DFT results

With DFT-LDA, we obtain for NiIr2Si2 (space group P-3m1) (on the lattice of RuIr2Si2) a computed band gap of 0.00 eV.
With DFT-LDA, we obtain for CoPtAl2 (space group R3) a computed band gap of 0.00 eV.
With rev-vdW-DF2, we obtain for AgGaP2Se6 (space group P-31c) (+1% biaxial strain in the (0001) plane) a cell volume per atom of 23.9 A^3/atom. Experiment gives unstrained AgGaP2Se6 (P-31c) a volume of 23.44 Å³/atom (diffraction).
Calculations on orthorhombic Mg2SnSe4 (space group Cmc21, No. 36) with HSE yield a computed band gap of 0.79 eV.
With GGA-PBEsol, we obtain for trigonal NaCaLuF6 (space group P3, No. 143) a B_0 of 89 GPa.
Calculations on YIr2In (space group P63/mmc) with BEEF-vdW yield a cell volume per atom of 20.3 A^3/atom.
With r²SCAN, we obtain for trigonal In4Al2N3Sb3 (space group P3m1, No. 156) a computed band gap of 0.00 eV.
Calculations on tetragonal TaPdAg (space group I4mm, No. 107) with GGA-PBEsol yield a cell volume per atom of 16.1 A^3/atom.
Calculations on orthorhombic SrCdH4F8 (space group F222, No. 22) with HSE yield a computed band gap of 7.94 eV.
With r²SCAN, we obtain for LuScO3 (space group R3c) (remark: doubtful) a m_h* (harmonic average over directions) of 1.594 m₀.
Calculations on orthorhombic Ca4PbBi2O2 (space group Pmm2, No. 25) with SevenNet-0+D3(BJ) (machine-learned potential) yield an E_f of -1.60 eV per atom.
Calculations on rhombohedral Rb2K2HgP2 (space group R-3m, No. 166) with BEEF-vdW yield a cell volume per atom of 39.8 A^3/atom.
Calculations on TaRh2Al (space group P4/mmm) (-1% uniaxial strain along [110]) with GGA-PBEsol yield a density of states N(E) averaged over approximately E_F ± 0.2 eV of 0.494 states/eV per atom, an avg. Fermi velocity v_F of 6.038 10⁵ m/s, a strain energy per atom of 1.019 meV atom⁻¹ and a σ_uniaxial (tensile > 0) of -2.429 GPa.
Calculations on GaAlPAs (space group Pmm2) (-2% biaxial strain in the (001) plane) with HSE yield a computed lowest direct bandgap of 2.212 eV.
Calculations on wolframite-type InVO4 ((100) plane strained biaxially by +2%, remaining dimensions unchanged) with GGA-PBEsol yield an electron band mass of 1.88 m₀.
With HSE, we obtain for monoclinic Sr5CaO6 (space group C2/m, No. 12) a cell parameter a of 6.257 Å, a cell parameter along the b axis of 10.84 Å, a c of 6.254 Å, a density of 4.768 g cm⁻³, an average nearest-neighbor distance ⟨d_NN⟩ of 2.514 Å and an angle β between the conventional lattice vectors a and c of 109.5 °.
Calculations on monoclinic ordered Ge0.75Si0.25 (space group P21/m, No. 11) ((001)-plane biaxial strain: +2%) with Tersoff (force field) yield a cell volume per atom of 22.6 A^3/atom.
With HSE, we obtain for wurtzite HgSe a computed band gap of 0.00 eV. As measured, HgSe (F-43m) has a band gap of 0.0 eV (zero-gap material).
With PET-OMAD-S (machine-learned potential), we obtain for monoclinic Zr4Au (space group C2/m, No. 12) (remark: without LO-TO splitting) a highest Γ-point phonon frequency of 187 cm⁻¹.
Calculations on trigonal ZnSnSe (space group P3m1, No. 156) with GGA-PBEsol yield a B_0 of 58 GPa.
With HSE, we obtain for orthorhombic YGa (space group Cmcm, No. 63) ([100] axis strained uniaxially by -1%) a density of states N(E) averaged over approximately E_F ± 0.2 eV of 0.628 states/eV per atom, an avg. Fermi velocity v_F of 3.482 10⁵ m/s, a strain energy per atom of 0.721 meV atom⁻¹ and a σ_uniaxial (tensile > 0) of -0.990 GPa.
With MACE-MPA-0 (machine-learned potential), we obtain for tetragonal ordered Ga0.5Al0.5Te (space group I4/mcm, No. 140) a lowest zone-center optical phonon frequency (negative if imaginary) of -42.18 cm⁻¹.
Calculations on MgHgCd2Te4 (space group R3m) (on the lattice of MgHgZn2Te4) with PBE0 yield a computed band gap of 2.05 eV.
With GGA-PBEsol, we obtain for Sc3FeO6 (space group Cmc21) (remark: not the ground state) an E_f of -3.00 eV per atom.
With r²SCAN+D3(BJ), we obtain for trigonal W3ZrS7Te (space group P3m1, No. 156) a cell volume per atom of 19.8 A^3/atom.
With TM, we obtain for tetragonal MgCdSc3Ag (space group I4/mmm, No. 139) a density of states N(E) averaged over approximately E_F ± 0.4 eV of 0.977 states/eV per atom.
Calculations on tetragonal MnCo5P (space group P4/mmm, No. 123) with WC (remark: doubtful: it includes the strain energy of another functional's geometry) yield an E_f of -0.19 eV per atom.
With HSE03, we obtain for rhombohedral ordered BiSbSe1.5Te1.5 (space group R-3m, No. 166) (ordered R-3m structure with 20% unlike-atom pairs) (remark: doubtful: it includes the strain energy of another functional's geometry) a ΔE relative to the R-3m ordered structure (0% unlike pairs) of 4.204 meV atom⁻¹.
Calculations on tetragonal Ni2AuCuIn8 (space group P422, No. 89) with r²SCAN yield an E_f of -0.13 eV per atom.
With rVV10, we obtain for monoclinic C14H24Si2 (space group C2/m, No. 12) (pressurized to 1 GPa) (remark: doubtful) an electron band mass of 2.03 m₀.
Calculations on hexagonal diamond Si (space group P63/mmc) (+1.5% shear strain between [0001] and [1-100]) with HSE yield a computed band gap of 0.94 eV. As measured, unstrained Si (4-layer polytype, P63/mmc) has a band gap of 1.2 eV (optical transmission).
With r²SCAN, we obtain for rhombohedral Mn2CrGeS6 (space group R3, No. 146) a density of states N(E) averaged over approximately E_F ± 0.2 eV of 0.278 states/eV per atom, a spin polarization near the Fermi level of 40.58 % and a maximum atom-resolved spin moment of 3.894 Bohr magnetons.